| Formula | Symmetry | System | Functional | Remark | Result | experimental value |
|---|---|---|---|---|---|---|
| Al$_6$NiTi | C2 | - | r²SCAN | - | lattice constant a 8.828 Å; lattice constant b 11.62 Å; lattice constant c 7.652 Å; density 3.777 g/cm³; mean distance to the nearest neighbour 2.677 Å; β of the conventional cell 115.5 ° | - |
| FeRb$_3$O$_4$ | I4/mmm | - | MACE-MPA-0 (machine-learned potential) | - | bulk modulus 27 GPa | - |
| Mn2SnPb3 | Fmm2 | -1.2% biaxial strain in the (001) plane | PET-OMat-S (machine-learned potential) | - | energy relative to the unstrained cell 2.630 meV/atom; mean in-plane stress, positive in tension -1.600 GPa | - |
| Mn$_2$FeSi$_2$ | Immm | - | GGA-PBEsol | - | density of states within about 0.2 eV of the Fermi level 0.748 states/eV per atom; spin polarisation near the Fermi level -17.71 %; shear modulus (Hill average) 81.26 GPa; Young's modulus (Hill average) 209.9 GPa; largest spin moment on one atom 2.347 μB; Poisson's ratio (Hill average) 0.291 | - |
| C6H8N3O5Re | P-1 | - | r²SCAN+D3(BJ) | - | shear modulus (Hill average) 7.10 GPa; Young's modulus (Hill average) 18.19 GPa; Poisson's ratio (Hill average) 0.282 | - |
| Co$_7$V$_5$ | C2/m | - | PET-OMat-S (machine-learned potential) | - | formation energy -0.1 eV/atom | - |
| wurtzite zinc oxide | - | - | HSE | - | calculated smallest direct gap 2.473 eV; hole mass (harmonic mean over directions) 0.721 m_e | band gap 3.44 eV, hole mass 0.59 m_e (wurtzite, single value) |
| NiRu$_3$ | I4/mmm | at a pressure of 2 GPa | GGA-PBEsol | - | volume 13 Å³/atom | - |
| alpha-germanium monosulfide | - | [100]–[010] shear strain: +5.4% | vdW-DF2 | - | hole mass (harmonic mean over directions) 3.567 m_e; energy relative to the unstrained cell 1.433 meV/atom; shear stress 0.332 GPa | unstrained GeS (orthorhombic layered, Pnma): hole mass 2.44 m_e (along c, 77 K, ARPES) |
| Ga$_3$Au$_4$La | P4/mmm | - | TM | doubtful: the cell isn't fully relaxed | density of states within about 0.2 eV of the Fermi level 0.503 states/eV per atom | - |
| CdLiRbSe$_2$ | I$\bar{4}$m2 | - | r²SCAN | - | lowest optical phonon at the zone centre (negative if imaginary) 52.39 cm⁻¹ | - |
| LiGaSe2 | P4/nmm | Pccm order with 0% unlike pairs | r²SCAN+D3(BJ) | - | density of states within about 0.4 eV of the Fermi level 0.604 states/eV per atom; energy relative to the Ibam order 373.3 meV/atom | - |
| Bi$_4$CuAu$_4$ | I$\bar{4}$2m | at a pressure of 4 GPa | vdW-DF3-opt1 | - | calculated band gap 0.0 eV | - |
| Ir$_5$W | Amm2 | - | r²SCAN | - | lattice constant a 4.398 Å; lattice constant b 2.758 Å; lattice constant c 14.35 Å; density 21.84 g/cm³; mean distance to the nearest neighbour 2.709 Å | - |
| YPd | Cmcm | - | GGA-PBEsol | - | volume 22 Å³/atom | - |
| SnGe2O3 | P21/m | - | rev-vdW-DF2 | - | calculated band gap 0.8 eV | - |
| K$_2$CsAsO$_4$ | I$\bar{4}$2m | +0.5% uniaxial strain parallel to [110] | GGA-PBEsol | - | energy relative to the unstrained cell 0.017 meV/atom; uniaxial stress, positive in tension 0.067 GPa | - |
| C6H12Te2 | P-1 | - | DFT-LDA | - | calculated band gap 1.0 eV | - |
| lead(IV) sulfide (PbS$_2$) | P6$_3$mc | - | r²SCAN+rVV10 | - | density 6.193 g/cm³; mean distance to the nearest neighbour 2.687 Å; lattice constant a 3.824 Å; lattice constant c 11.49 Å; mean distance from the Pb site to its 6 nearest neighbours 2.688 Å | - |
| SnZn$_4$Te$_4$Se | Cm | - | DFT-LDA | doubtful: it includes the strain energy of another functional's geometry | formation energy -0.3 eV/atom | - |
| SrPb2Te2Se | Immm | - | HSE | - | calculated smallest direct gap 1.730 eV | - |
| C5H5Br2N | Pca21 | at 1.5 GPa | r²SCAN+D3(BJ) | - | lattice constant a 14.04 Å; lattice constant b 4.228 Å; lattice constant c 10.49 Å; density 2.550 g/cm³; mean distance to the nearest neighbour 1.234 Å; shortest distance from N to its first shell of neighbours 1.058 Å | C5H5Br2N (Pca21): a = 14.256, b = 4.606, c = 10.758 Å (293 K, diffraction, on the paper's own axes) |
| RuLaSr$_2$O$_6$ | P4/mmm | - | MVS | doubtful | density of states within about 0.2 eV of the Fermi level 0.235 states/eV per atom; spin polarisation near the Fermi level -14.02 % | - |
| GaTlHf$_6$N | F$\bar{4}$3m | - | HSE | doubtful: it includes the strain energy of another functional's geometry | formation energy -0.5 eV/atom | - |
| Cd2Pb4Se3S3 | P1 | - | mBJ | - | calculated band gap 1.7 eV | - |
| Fe4PtPdNi2 | Cmmm | at 10 GPa | GGA-PBEsol | - | volume 12 Å³/atom | - |
| Fe3N2 | I4/mmm | no spin | r²SCAN | - | density of states within about 0.4 eV of the Fermi level 1.468 states/eV per atom; energy relative to the ferromagnetic start 735.1 meV per Fe atom | - |
| Bi2InS4I | C2/m | -3% biaxial strain in the (001) plane | r²SCAN | - | hole mass (harmonic mean over directions) 0.652 m_e; energy relative to the unstrained cell 13.52 meV/atom; mean in-plane stress, positive in tension -2.641 GPa | - |
| FeRuHfGe | F$\bar{4}$3m | using the TiRuFeGe cell parameters | GGA-PBEsol | doubtful: the gap is so narrow that the bands may be crossed or inverted | calculated smallest direct gap 0.095 eV | - |
| α-tetrathiafulvalene (C$_6$H$_4$S$_4$) | - | +1% equibiaxial strain in (001) | rVV10 | doubtful | electron effective mass 1.63 m_e | - |
| C$_8$H$_6$N$_2$S$_6$ | P2$_1$/c | - | mTASK | - | electron effective mass 1.09 m_e | - |
| strontium stannate (SrSnO$_3$) | Imma | +3.6% uniaxial strain parallel to [010] | r²SCAN | doubtful | hole mass (harmonic mean over directions) 1.670 m_e | - |